Simulation summary

## ordered Sn0.125Si0.875 in R3, +1.5% biaxial strain in the (0001) plane
GFN1-xTB (tight binding) results
calculated Eg: 0.00 eV

## ZrY2N3 in P-3m1, at 4 GPa
LDA results
DOS within ~0.2 eV of EF: 0.184 states/eV per atom

## Ba2IrZnO6 in Fm-3m, at 12 GPa
PBEsol+SOC results
remark: not the ground state
magnetic moment per atom: 0.00 μB per atom

## BiLi6Sb in Pmmn, 2 + 2 superlattice
MVS results
directional harmonic mean hole mass ⟨1/mh*⟩⁻¹: 0.328 mₑ

## calcium pyrotantalate in Fd-3m, at 7.5 GPa
PBEsol results
lowest zone-center optical phonon frequency (negative if imaginary): 54.27 1/cm
mean electronic dielectric constant ε∞: 4.952
static refractive index n(0) averaged over directions: 2.225
double refraction (ne − no): 0.000

## gallium niobate in P2/c
PET-OMAD-S (machine-learned potential) results
average volume per atom: 10.6 Å³/atom
measured: GaNbO4 (C2): volume 12.59 Å³/atom (diffraction)

## CrRbS2 in R3m
HLE16 results
magnetic moment per atom: 0.75 μB per atom

## ScCdInO4 in R3m
MACE-MPA-0 (machine-learned potential) results
remark: without LO-TO splitting
ω_max(Γ): 540 1/cm

## YLaMg4 in F-43m, -3% biaxial strain in the (110) plane
r2SCAN results
remark: without LO-TO splitting
ω_max(Γ): 339 1/cm

## CsRbCa2Sb2 in P4mm
HSE06 results
calculated Eg: 2.12 eV

## LiNbO3-type ZnGeO3 in R3c, +2% uniaxial strain along [11-20]
r2SCAN results
avg. transverse strain εT: -0.559 %

## CuNi in R-3m
PBEsol results
calculated Eg: 0.00 eV

## AlSBr in Pmn2_1, on the lattice of GaSBr
MACE-MPA-0+D3(BJ) (machine-learned potential) results
remark: without LO-TO splitting
ω_max(Γ): 465 1/cm

## diplatinum silicide in P-62m
PBEsol results
ΔHf: -0.67 eV per atom
measured: Pt2Si (I4/mmm): formation enthalpy -213.4 kJ/mol

## In2ScYN4 in R-3m
optB88-vdW results
remark: doubtful: it includes the strain energy of another functional's geometry
ΔHf: -1.11 eV per atom

## Ga2Pt2ScLa in P-3m1
PBEsol results
ΔHf: -1.06 eV per atom

## Cu6RhAg3 in Pm
PBEsol results
average nearest-neighbor distance around Rh (CN = 12): 2.712 Å
average nearest-neighbor distance around Ag (CN = 12): 2.732 Å

## RuCaAs in P-6m2
PBEsol results
lowest zone-center optical phonon frequency (negative if imaginary): 124.1 1/cm

## TaLaN2O in Pmc2_1
HSE06 results
remark: doubtful: it includes the strain energy of another functional's geometry
ΔHf: -2.08 eV per atom

## Ga3BP4 in Amm2
r2SCAN results
a: 3.692 Å
b: 7.399 Å
lattice parameter c: 10.53 Å
volumetric mass density: 3.970 g/cm3
average nearest-neighbour interatomic distance: 2.177 Å

## W4Si3Ge5 in Imm2
r2SCAN results
average volume per atom: 14.4 Å³/atom

## HgSrAsH in P3m1
LDA results
ΔHf: -0.62 eV per atom

## Cd2HfSnO6 in R3
MS2 results
remark: doubtful: it includes the strain energy of another functional's geometry
ΔHf: -2.00 eV per atom

## AlB2-type TaB2 in P6/mmm
r2SCAN results
average volume per atom: 9.1 Å³/atom
measured: volume 8.81 Å³/atom (diffraction)

## AuRb3SeS in R3c
r2SCAN results
static dielectric constant κ: 6.3

## Al2InAsPSb in C2
PBEsol results
remark: doubtful
directional harmonic mean hole mass ⟨1/mh*⟩⁻¹: 0.161 mₑ

## Mg2PbSiSb4 in I-4, +1.6% biaxial strain in the (001) plane, other dimensions held
HSE06 results
calculated Eg^dir: 0.680 eV
strain-induced change in total energy: 4.725 meV/atom
mean in-plane stress σ∥ (positive = tensile): 1.397 GPa

## tungsten mononitride in P-62m, on the lattice of TaN
HSE06 results
DOS within ~0.2 eV of EF: 0.736 states/eV per atom

## Ti3Zn2Cd in Cmmm
HSE06 results
lowest zone-center optical phonon frequency (negative if imaginary): 130.8 1/cm

## AlCu2Ni in P4/mmm, on the lattice of TiCu2Al
LAK results
magnetic moment per atom: 0.00 μB per atom

## Ge4SSeTe2 in R3m, -1.5% biaxial strain in the (0001) plane
rev-vdW-DF2 results
strain-induced change in total energy: 3.312 meV/atom
mean in-plane stress σ∥ (positive = tensile): -1.397 GPa

## Hf2GaO in P63/mmc
LAK results
DOS within ~0.2 eV of EF: 0.519 states/eV per atom